{"compound": "BaCuTe2", "space_group": "P4/nmm", "method": "r2SCAN+rVV10", "mean atomic volume [Å³/atom]": 30.4}
{"compound": "BaGe5", "space_group": "P6/mmm", "observed": "BaGe5 (Imma): volume = 23.24 Å³/atom (293 K, diffraction)", "method": "PBEsol", "mean atomic volume [Å³/atom]": 22.1}
{"compound": "ScAlCO", "space_group": "R-3m", "method": "r²SCAN", "remark": "without LO-TO splitting", "top zone-centre optical mode [cm^-1]": 759}
{"compound": "CuC4N3", "space_group": "Fdd2", "method": "r²SCAN", "static εr": 3.0}
{"compound": "Bi2AlSe4Br", "space_group": "C2/m", "method": "HSE06", "computed VBM–CBM gap [eV]": 1.92}
{"compound": "γ-PdCl2", "space_group": "P21/c", "system": "temperature: 300, bands: hse06, doping: 19", "method": "Boltzmann transport with scattering in proportion to the density of states (r2SCAN's bands fitted to HSE06's, with spin-orbit coupling)", "S (ne = 10¹⁹ cm⁻³, T = 300 K, τ⁻¹ ∝ DOS) [μV K⁻¹]": -270, "Seebeck coefficient at 300 K and a hole concentration of 10¹⁹ cm⁻³ (scattering rate proportional to the DOS) [μV K⁻¹]": 299}
{"compound": "InTeI", "space_group": "Pnnm", "method": "HSE06 with spin-orbit coupling", "computed VBM–CBM gap [eV]": 1.81}
{"compound": "CsAu3", "space_group": "I41/amd", "method": "r²SCAN", "mass per unit volume [g/cm³]": 9.05, "cohesive energy [eV/atom]": 2.97, "DOS(EF) [per eV per atom]": 0.139}
{"compound": "thallium fluoride", "space_group": "Imm2", "observed": "TlF (Pbcm): formation enthalpy = -324.7 kJ/mol (298 K)", "method": "r2SCAN+rVV10", "formation enthalpy [eV/atom]": -1.86}
{"compound": "Th3Pd3Au", "space_group": "R-3", "method": "PBE", "min. plasma freq. over all directions [eV]": 2.02, "intraband plasma frequency maximised over crystal directions [eV]": 2.55, "√⟨v_F²⟩ [10⁵ m/s]": 2.20, "resistivity × mean free path (ρλ) [10⁻¹⁶ Ω m²]": 24.2, "ρλ figure of merit along the optimum axis [10⁻¹⁶ Ω m²]": 19.6, "ρλ along the worst axis [10⁻¹⁶ Ω m²]": 27.4}
{"compound": "Co3AuN", "space_group": "Pm-3m", "method": "r²SCAN", "formation enthalpy [eV/atom]": 0.02}
{"compound": "PtRhSe2I2", "space_group": "P2/m", "method": "r2SCAN+rVV10", "average electron effective mass [m_e]": 0.83}